Rh2Al9 (P21/c): theory against experiment

Volume: calculated: SevenNet-0 (machine-learned potential) 16.27 Å³/atom; DFT-r2SCAN 15.95 Å³/atom; DFT-PBEsol 15.92 Å³/atom | expt.: 16.11 Å³/atom (diffraction)